RPBE run on ordered Hf0.25Zr0.25Ti0.5Si [#6], +3.6% biaxial strain in the (001) plane finished: atomic volume = 17.3 A^3/atom
PET-OMat-S (machine-learned potential) run on FeLaGe3 [#107] finished: atomic volume = 19.1 A^3/atom; vs measured: volume 19.01 Å³/atom (295 K, diffraction)
MACE-MPA-0+D3(BJ) (machine-learned potential) run on ordered AlTe0.25Se0.5S0.25 [#157] finished: atomic volume = 25.3 A^3/atom
PBE+U run on MnAg2O3 [#36] finished: atomic volume = 14.9 A^3/atom
DFT-PBEsol run on rock salt AgCl, +0.75% uniaxial strain along [110] finished: atomic volume = 20.2 A^3/atom; vs measured: unstrained AgCl (Fm-3m): volume 21.33 Å³/atom (diffraction)
MACE-MPA-0 (machine-learned potential) run on BaPbO2 [P4/mmm] finished: atomic volume = 20.1 A^3/atom
PET-MAD-S 1.6 (machine-learned potential) run on ZrNb4N5 [#71] finished: atomic volume = 11.1 A^3/atom
DFT-PBE run on Ga4SiO8 [C2/m] finished: atomic volume = 11.0 A^3/atom
PET-OMat-S (machine-learned potential) run on ordered GaSb0.75P0.25 [#215] finished: atomic volume = 27.6 A^3/atom
MACE-MPA-0 (machine-learned potential) run on HfZr2TiO8 [I-4], -2% uniaxial strain along [110] finished: atomic volume = 11.4 A^3/atom
SevenNet-0 (machine-learned potential) run on ordered Mg0.375Zn0.625O [#156] finished: atomic volume = 12.3 A^3/atom
Stillinger-Weber (force field) run on Hg2Cd4SSe5 [#156], +0.8% biaxial strain in the (11-20) plane finished: atomic volume = 27.6 A^3/atom
DFT-PBE run on ordered In2.5Al0.5N2P [#8], +1.2% uniaxial strain along [100] finished: atomic volume = 18.0 A^3/atom
MACE-MPA-0 (machine-learned potential) run on ScYSi2O7 [#5], C2 order with 100% unlike pairs finished: atomic volume = 12.5 A^3/atom
DFT (LDA) run on LiBSe2 [P3m1], +3% biaxial strain in the (0001) plane finished: atomic volume = 18.0 A^3/atom
DFT-PBE run on FeCa2Si3 [#191] finished: atomic volume = 26.0 A^3/atom
DFT (LDA) run on HfSnPtSe6 [P3m1], +1% uniaxial strain along [1-100] finished: atomic volume = 22.9 A^3/atom
DFT (LDA) run on PtTl2 [I4/mcm] finished: atomic volume = 21.3 A^3/atom; vs measured: volume 21.58 Å³/atom (diffraction)
MACE-MPA-0 (machine-learned potential) run on ordered Sn0.5Si0.5O2 [#164] finished: atomic volume = 22.3 A^3/atom
PBE+D3(BJ) run on Ga3Sb2PAs4 [#160] finished: atomic volume = 26.4 A^3/atom
DFT-PBE run on CdZnSSe [Cm], +3% biaxial strain in the (010) plane finished: atomic volume = 25.6 A^3/atom
DFT (LDA) run on ordered Ta0.5Nb0.5O2 [#65] finished: atomic volume = 11.6 A^3/atom
LAK run on Sc2BN3 [#156] finished: atomic volume = 12.3 A^3/atom
DFT-r2SCAN run on In6AsSb5 [#8] finished: atomic volume = 34.1 A^3/atom
r²SCAN+rVV10 run on MgSiO3 ilmenite finished: atomic volume = 8.7 A^3/atom; vs measured: volume 8.75 Å³/atom (diffraction)
GFN1-xTB (tight binding) run on V2Ti2WC5 [#160], +1.6% biaxial strain in the (0001) plane finished: atomic volume = 9.3 A^3/atom
PET-OMAD-S (machine-learned potential) run on Sn2GeSeTe2 [P-3m1], +0.8% biaxial strain in the (0001) plane finished: atomic volume = 27.8 A^3/atom
DFT-PBEsol run on TiHf2C3 [#139] finished: atomic volume = 11.5 A^3/atom
rev-vdW-DF2 run on ordered TaW0.5Mo0.5Se4 [#44] finished: atomic volume = 21.3 A^3/atom
rVV10 run on InB5N3P3 [#38] finished: atomic volume = 15.9 A^3/atom
rev-vdW-DF2 run on ordered W0.5Mo0.5Se2 [#187], +1.2% biaxial strain in the (0001) plane finished: atomic volume = 21.3 A^3/atom
DFT-r2SCAN run on CoFe3B4 [#6], -1% uniaxial strain along [001] finished: atomic volume = 7.9 A^3/atom